- SnGeTe2 (Pmn21): rVV10 volume 32.0 Å³/atom
- CaZn2P2 (P-3m1), +1% biaxial strain in the (0001) plane: PET-MAD-S 1.6 (machine-learned potential) volume 19.3 Å³/atom; vs experimental value: unstrained CaZn2P2 (P-3m1): volume 19.31 Å³/atom (diffraction)